| crystal | space group | system | functional | remark | result | lab value |
|---|---|---|---|---|---|---|
| VTi2Hf2N5 | Imm2 | - | revTPSS | doubtful | largest spin moment on one atom 1.146 μB | - |
| Co2Sc2Sr4O9 | Fmmm | - | r²SCAN | - | largest spin moment on one atom 2.460 μB | - |
| NiRbCl3 | P6_3/mmc | (0001) plane strained biaxially by -1.5% | GGA-PBE | - | largest spin moment on one atom 1.480 μB; energy relative to the unstrained cell 1.372 meV/atom; mean in-plane stress, positive in tension -0.584 GPa | unstrained NiRbCl3 (P63/mmc): ordered moment = 1.3 μB (for Ni, neutron diffraction) |
| Co7LiO8 | R-3m | - | GGA-PBE | - | largest spin moment on one atom 2.530 μB | - |
| Ni4EuBaP4 | C2/m | (100)-plane biaxial strain: +2.4%, cell clamped out of plane | GGA-PBEsol | - | largest spin moment on one atom 6.514 μB; energy relative to the unstrained cell 11.67 meV/atom; mean in-plane stress, positive in tension 4.717 GPa | - |
| Fe6LiNa2F18 | P321 | - | PBE+U | - | largest spin moment on one atom 4.420 μB | - |
| VTiO4 | Cmmm | (100) plane strained biaxially by +1.5% | PBEsol+U | - | largest spin moment on one atom 1.004 μB | - |
| ZrNiF6 | Fm-3m | - | r²SCAN | - | largest spin moment on one atom 1.798 μB | - |
| TiNi2O5 | C2/c | - | r²SCAN | - | largest spin moment on one atom 1.020 μB | - |
| Mn3K2CsF9 | P6_3/mmc | - | PBE+U | - | largest spin moment on one atom 4.660 μB | - |
| Mn2Cd4Se3Te3 | Pm | (001) plane strained biaxially by -3.6% | RPBE | - | largest spin moment on one atom 4.214 μB | - |
| Pb3Ni2O8 | C2 | - | r²SCAN | - | largest spin moment on one atom 1.630 μB | - |